Simulation summary

YGeS (space group #129), (101) slab, 13.7 Å thick film; DFT-HSE06; computed band gap 0.0 eV
Cr-Pt-Ni compound CrPtNi3 (space group #12), (100) slab, 19.0 Å thick film; DFT-HSE06; computed band gap 0.0 eV
rubidium silver gallium fluoride (RbAgGaF6) (space group #5); DFT-PBEsol; computed band gap 0.0 eV
Ba2CaAlGaP4 (space group #8); SCAN0; computed band gap 1.8 eV
As9Se4S2 (space group #2); r2SCAN+D3(BJ); computed band gap 0.0 eV
PbSnTe2, (11-20) film, about 9 Å thick ({110} on the underlying cubic axes); HISS; computed band gap 1.1 eV
MgSc3Ru2 (space group P4/mmm), (110) surface, 4.5 Å film; DFT (LDA); computed band gap 0.0 eV
indium hafnium zirconium nitride (InHfZr4N4) (space group #8); DFT-PBEsol; computed band gap 0.0 eV
W-Co compound W2Co (space group #140); DFT-PBEsol; computed band gap 0.0 eV
Au5Cu2 (space group C2/c), (001) surface, 10.9 Å film; TM; computed band gap 0.0 eV
Mg-Sn-Bi compound MgSnBi2 (space group #122), (110) slab, 9.5 Å thick film; DFT-r2SCAN; computed band gap 0.4 eV
cadmium nickel fluoride (CdNiF4), slab model of the (010) surface, ~10 Å slab cut parallel to {110} of the tetragonal parent structure, with Cl occupying the outermost F sites; DFT-HSE06; computed band gap 2.7 eV
Au-Cu-In compound Au3CuIn (space group #14), (001) slab, 12.5 Å thick film; DFT-HSE06; computed band gap 0.0 eV
Ga2TeS (space group #12), two-dimensional crystal, N = 2 layers; r2SCAN+D3(BJ); computed band gap 1.4 eV
GaAlNAs (space group Pmn21), (100) surface, 8.7 Å film; DFT-HSE06; computed band gap 1.9 eV
In3Bi3TeSe5 (space group Cm); DFT-HSE06; computed band gap 1.0 eV
GaAl2N3 (space group Cc), (010) surface, 4.7 Å film; DFT-HSE06; computed band gap 2.7 eV [experiment: GaAl2N3 (alloy, P63mc): band gap 4.87 eV (film, optical transmittance and reflectance)]
RbNa2AsCl6 (space group R-3); TPSSh; computed band gap 4.5 eV
lithium scandium iodide (LiScI4) (space group #12), two-dimensional crystal, 1-layer slab; HSE06+D3; computed band gap 2.6 eV
Sr6As2PAt3 (space group C2/m); DD-PBE0; computed band gap 2.3 eV
Y-Ag-Zn compound Y4Ag3Zn (space group #123), (110) slab, 5.0 Å thick film; HISS; computed band gap 0.0 eV
yttrium tungsten nitride (YWN3) (space group #15), (001) slab, 8.7 Å thick film; DFT-HSE06; computed band gap 2.6 eV
Y-Zn-Al compound Y3Zn2Al3 (space group #63), (110) slab, 8.1 Å thick film; r2SCAN+D3(BJ)-ATM; computed band gap 0.0 eV
hafnium tantalum tungsten silicide (HfTaW2Si2) (space group #42); OFR2; computed band gap 0.0 eV